GGA-PBEsol gives TiMoTaO6 (P-31c) (+3% uniaxial strain along [11-20]) a magnetic moment of 0.33 μB/atom. r²SCAN gives HgMg₄Se₂Te₃ (R3m) (under uniaxial strain of -1.6% in the [11-20] direction) a lattice constant c of 54.63 Å, a density of 4.511 g/cm³, a mean distance to the nearest neighbour of 2.691 Å, a shortest distance from Hg to its first shell of neighbours of 2.678 Å, a longest distance from Hg to its first shell of neighbours of 2.796 Å and a mean transverse strain of 0.523 %. B3PW91 gives Zn₃S₂Se (P6₃mc) (under an applied pressure of 2 GPa) an onset of strong absorption (10 per μm) of 4.738 eV, a reflectance at 589 nm of 16.60 %, a refractive index at 589 nm of 2.375, an extinction coefficient at 589 nm of 0.000, a refractive index at 193 nm of 3.086 and an extinction coefficient at 193 nm of 1.402. r²SCAN predicts that BaSr₃Pt₄Te₄ (C2/m) (under uniaxial strain of -0.5% in the [010] direction) has a longest distance from Ba to its first shell of neighbours of 3.521 Å and a mean transverse strain of 0.194 %. SCAN predicts that CuInSn (P4mm) (under an applied pressure of 2 GPa) has a volume of 20.0 Å³/atom. PBEsol+U gives CaMn₂O₅ (Pmmn) (under uniaxial strain of +3% in the [001] direction) a largest spin moment on one atom of 2.946 μB. r2SCAN+D3(BJ) gives C₁₆H₁₀HgN₄S₄ (C2) ((001) plane strained biaxially by -0.8%) an energy relative to the unstrained cell of 0.118 meV/atom and a mean in-plane stress, positive in tension of -0.207 GPa. GGA-PBEsol gives Sc₄SnSe₃ (Cmmm) a volume of 20.9 Å³/atom. SevenNet-l3i5 (machine-learned potential) predicts that GdCoGe₃ (I4mm) has a shear modulus (Hill average) of 21.96 GPa, a Young's modulus (Hill average) of 61.39 GPa, an elastic constant C11 of 143.3 GPa, an elastic constant C12 of 85.77 GPa, an elastic constant C13 of 80.14 GPa and an elastic constant C33 of 123.3 GPa. DD-PBE0 predicts that Hf₂N₂Se (P6₃/mmc) ((0001) plane strained biaxially by -0.8%) has a computed band gap of 1.22 eV. GGA-PBEsol gives Hf₄TiAl₃ (Fmmm) ((001) plane strained biaxially by +4.5%) a density of states within about 0.2 eV of the Fermi level of 0.958 states/eV per atom, an energy relative to the unstrained cell of 38.05 meV/atom and a mean in-plane stress, positive in tension of 7.653 GPa. GAM predicts that La₂TiZnAs₂O₂ (P-4m2) has a formation energy of -1.53 eV/atom. PET-OMat-S (machine-learned potential) predicts that InSbSe₂ (P4/mmm) has a formation energy of -0.26 eV/atom. r²SCAN gives SiGe₄ (R-3m) an electron effective mass of 0.05 m_e. HSE gives Hf₂W (C2/m) a volume of 20.0 Å³/atom. PET-OMAD-S (machine-learned potential) predicts that CsCuO (I4/mmm) has a volume of 23.7 Å³/atom. Measurements on CsCuO (Ama2) find a volume of 25.60 Å³/atom (diffraction).